Computed values

Calculations on WC-type NbN [P-6m2] (+1% biaxial strain in the (0001) plane) with GGA-PBEsol yield an average volume per atom of 11 Å³ per atom. Experimentally, unstrained NbN (P-6m2) has a volume of 10.44 Å³/atom (diffraction).
With MACE-MPA-0 (machine-learned potential), we obtain for rhombohedral CdMnSSe [R3m, No. 160] (remark: not the ground state; without LO-TO splitting) an ω_max(Γ) of 203 1/cm.
With PET-MAD-S 1.6 (machine-learned potential), we obtain for Al2Cu [I4/mmm] (+2% uniaxial strain along [100]) an average volume per atom of 14 Å³ per atom. Experiment gives unstrained Al2Cu (I4/mcm) a volume of 14.96 Å³/atom (diffraction).
Calculations on L12 ScGa3 [Pm-3m, No. 221] with LAK yield a near-Fermi-level density of states (DOS, window half-width ≈ 0.2 eV) of 0.418 states/eV per atom.